When a nanosheet of 6R-tantalum diselenide (2-layer-thick film) is calculated with PBE (remark: doubtful), the work function is 5.35 eV. When TaSe2 (P63/mmc) is measured, the work function is 5.5 eV (film, 4 layers, in-situ ultraviolet photoemission). When a Nb1 Ti5(010) slab (#8) (5.7-Å-thick slab) is calculated with PBE, the surface energy is 1.91 J/m2. When ordered Sn0.4Si0.6C (#156) is calculated with SevenNet-0 (machine-learned potential), the shear modulus (Hill average) is 95.66 GPa, the Young's modulus (Hill average) is 244.2 GPa, the elastic constant C11 is 326.0 GPa, the elastic constant C12 is 131.9 GPa, the elastic constant C13 is 94.43 GPa and the elastic constant C33 is 343.3 GPa. We ran PBEsol on the (110) facet of indium antimonide (InSb) (11.5-Å-thick slab) and found that its ionization potential is 4.53 eV. In experiments on it, the ionisation energy is 4.84 eV (single crystal, (110) face, 1x1 surface). We ran AM05 on Cd1 Hf1 O6 Sn1 Zn1 (#146) and found that its computed band gap is 2.27 eV. We ran PBE on a sheet of NbSSe (remark: doubtful) and found that its density of states within about 0.4 eV of the Fermi level is 0.686 states/eV per atom. We ran PBE on the (110) surface of WGeSi (I4mm) (11.5 Å film) and found that its work function is 4.31 eV. We ran LDA on a substitutional Te impurity at the Se site in cubic palladium diselenide (1 of 16 replaced) and found that its density of states within about 0.4 eV of the Fermi level is 0.565 states/eV per atom. When cubic perovskite potassium bismuthate is calculated with PBE, the highest zone-centre vibration of the computed cell is 583.1 cm⁻¹. We ran HSE06 on a nanosheet of alpha-tin selenide (#62) (2-layer-thick film) (remark: doubtful: the step to a band edge, which was taken from another method's bands, may not hold here) and found that its electron affinity is 3.40 eV. When SnSe (orthorhombic (GeS-type, Pnma)) is measured, the electron affinity is 4.03 eV ((100) face, photoemission plus optical absorption). When a neutral P monovacancy (site 2 of 2) in As1 Ga5 N2 P2 (#160) (40-atom supercell, elemental reference states) is calculated with PBE (remark: doubtful: it includes the strain energy of another functional's geometry), the formation energy is 2.23 eV. We ran PBEsol on the (110) surface of InGa2As3 (Cmc21) (12.0 Å film) and found that its mean distance to the nearest neighbour is 2.460 Å, its distance between the film's outermost nuclei is 11.39 Å and its shortest distance between two atoms is 2.386 Å. We ran PBE+D3(BJ) on the (100) surface of Si3C2Ge (I-4m2) (8.2 Å film) and found that its density of states within about 0.2 eV of the Fermi level is 0.187 states/eV per atom. We ran LDA on a substitutional Sb impurity at the Se site (site 1 of 3) in Hf1 S1 Se3 Sn1 (#156) (1 of 12 replaced) (remark: doubtful: the moment doesn't fit the electron count, so bands are partly filled on this k-mesh) and found that its net spin moment of the cell is 0.666 μB and its largest spin moment on one atom is 0.105 μB. We ran PBE on a substitutional Cu impurity at the Pd site in palladium(II) selenide (PdSe) (#164) (1 of 18 replaced) and found that its lattice constant a is 3.882 Å, its lattice constant c is 5.724 Å, its mean distance from the doped site to its 8 nearest neighbours is 2.678 Å and its change in volume per atom is -0.345 %. When Ba1 Mn2 P2 (#139) is calculated with PET-OMat-S (machine-learned potential), the volume is 18.6 Å³/atom. Measurements on it find a volume of 21.29 Å³/atom (diffraction).